Calculated properties

When LiAgF<sub>4</sub> (P2<sub>1</sub>/c) (+4.5% strain along [100], no Poisson relaxation) is calculated with PBE0@PBE, the calculated band gap is 4.6 eV.
When Mg<sub>2</sub>ScGa<sub>3</sub>O<sub>8</sub> (Cm) (under biaxial strain of -0.75% in the (001) plane) is calculated with MACE-MPA-0+D3(BJ) (machine-learned potential), the volume is 11 Å³/atom.
We ran PBEsol on K2Li2AsBr (R3m) (at 1 GPa) and found that its lattice constant a is 4.983 Å, its lattice constant c is 25.61 Å, its density is 2.233 g/cm³, its mean distance to the nearest neighbour is 2.835 Å, its shortest distance from Br to its first shell of neighbours is 3.105 Å and its longest distance from Br to its first shell of neighbours is 3.257 Å.
We ran PBEsol on Cu2InGaO4 (C2/m) (remark: without LO-TO splitting) and found that its top optical phonon is 680 cm-1.
When Mg<sub>2</sub>HfGeO<sub>6</sub> (R3) is calculated with r²SCAN, the mean electron mass is 0.51 m_e.
When SrSi<sub>2</sub> (P4<sub>1</sub>32) is calculated with rSCAN (remark: doubtful: it includes the strain energy of another functional's geometry), the energy of formation is -0.4 eV/atom. As measured, SrSi2 (I41/amd) has a formation enthalpy of -120.9 kJ/mol (298 K, Knudsen effusion mass spectrometry and weight loss).
When HfZr<sub>3</sub>O<sub>8</sub> (P-4m2) (under biaxial strain of +1.6% in the (001) plane) is calculated with rev-vdW-DF2, the calculated smallest direct gap is 3.873 eV.
When Sc2SeTe2 (P-6m2) (-2% biaxial strain in the (0001) plane) is calculated with PBE, the lattice constant a is 4.276 Å, the lattice constant c is 9.400 Å, the density is 4.732 g/cm³, the mean distance to the nearest neighbour is 2.780 Å, the shortest distance from Sc to its first shell of neighbours is 2.469 Å and the longest distance from Sc to its first shell of neighbours is 3.011 Å.
When LiSbSe2 (I41/amd) (+1.5% biaxial strain in the (100) plane) is calculated with r²SCAN, the lattice constant c is 11.64 Å, the density is 5.057 g/cm³, the mean distance to the nearest neighbour is 2.818 Å, the shortest distance from Se to its first shell of neighbours is 2.817 Å and the strain normal to the (100) plane is -0.400 %.
We ran LDA on PbGeC2 (P-4m2) (remark: without LO-TO splitting) and found that its top optical phonon is 642 cm-1.
When hexagonal Na3Sb (P63/mmc) (+3% uniaxial strain along [1-100], other dimensions held) is calculated with r²SCAN, the energy relative to the unstrained cell is 2.866 meV/atom and the uniaxial stress, positive in tension is 1.100 GPa.
When IrSn<sub>2</sub> (Fm-3m) (at 3 GPa) is calculated with PET-OMat-S (machine-learned potential), the lowest optical phonon at the zone centre (negative if imaginary) is 144.1 cm⁻¹.